DFT results

[TPSS] Cu2CoSnSe4 in C2: maximum local spin moment = 2.162 Bohr magnetons
[DFT (PBEsol)] orthorhombic CsTiOSe in No. 25, in the unit cell of RbTiOSe: average nearest-neighbor distance ⟨dNN⟩ = 2.268 Å, average Cs-site bond length (2 nearest neighbors) = 2.837 Å
[MACE-MPA-0 (machine-learned potential)] orthorhombic Pd8Ge3Si in No. 25: volume per atom = 15.2 A^3/atom
[WC] rhombohedral YScIn2N4 in No. 166: calculated band gap = 1.90 eV
[DFT (PBEsol)] vacancy-ordered double perovskite Cs2ZrI6, +1.6% biaxial strain in (001), no Poisson relaxation: average high-frequency dielectric constant = 4.570, n∞ (orientational average) = 2.138
[DFT (PBE)] Pt2Sb in P4/nmm: volume per atom = 18.6 A^3/atom
[DFT (PBEsol)] trigonal Mn2TeSe in No. 156: net magnetic moment μ = 2.45 μB/atom
[r2SCAN meta-GGA] PbSnSSe in Pmm2, -2.25% biaxial strain in the (001) plane, other dimensions held: strain energy per atom = 11.44 meV/atom, average in-plane stress (σxx + σyy)/2 (tensile > 0) = -3.061 GPa
[EAM (force field)] orthorhombic W4Mo3 in No. 42: G_VRH = 143.1 GPa, Hill-averaged Young's modulus = 369.4 GPa, Poisson's ratio (Voigt–Reuss–Hill average) = 0.290, longitudinal sound speed in the polycrystalline material = 5.616 km/s, transverse acoustic velocity vT in polycrystalline form = 3.053 km/s, elastic Debye temperature θD = 404.1 K
[DFT (PBE)] rocksalt PbTe, at 0.5 gigapascals: calculated Eg (direct) = 0.690 eV [experiment: PbTe (rocksalt, Fm-3m) at ambient pressure: smallest direct gap = 0.32 eV (300 K)]
[DFT (PBE)] orthorhombic SnGeO4 in No. 31, (010) in-plane biaxial strain of -1%: unit-cell parameter a = 3.063 Å, unit-cell parameter b = 9.452 Å, unit-cell parameter c = 4.588 Å, density = 6.385 g/cm3, average nearest-neighbor distance ⟨dNN⟩ = 1.960 Å, shortest O–neighbor distance in the first coordination shell = 1.913 Å
[GFN1-xTB (tight binding)] B20 CoSi: bulk modulus B = 195 GPa [experiment: bulk modulus = 207 GPa]
[DFT-LDA] hexagonal VReS2Se2 in No. 187: mean density of states in a window of roughly ±0.2 eV centred on EF = 0.839 states/eV per atom, spin polarization ratio near the Fermi energy = -10.46 %, maximum local spin moment = 0.394 Bohr magnetons
[DFT (PBE)] cubic PbZrO3 in No. 221: wavenumber of the lowest-lying optical phonon at the Brillouin zone centre (negative if imaginary) = -123.7 1/cm, average high-frequency dielectric constant = 6.829 [experiment: PbZrO3 (Pbam): electronic permittivity = 4.8]
[optB88-vdW] trigonal TaWMo2Se8 in No. 156 (remark: doubtful: it includes the strain energy of another functional's geometry): ΔHf = -0.64 eV per atom
[DFT (PBE)] Sb2TaNbS8, sheet: electron work function = 5.46 eV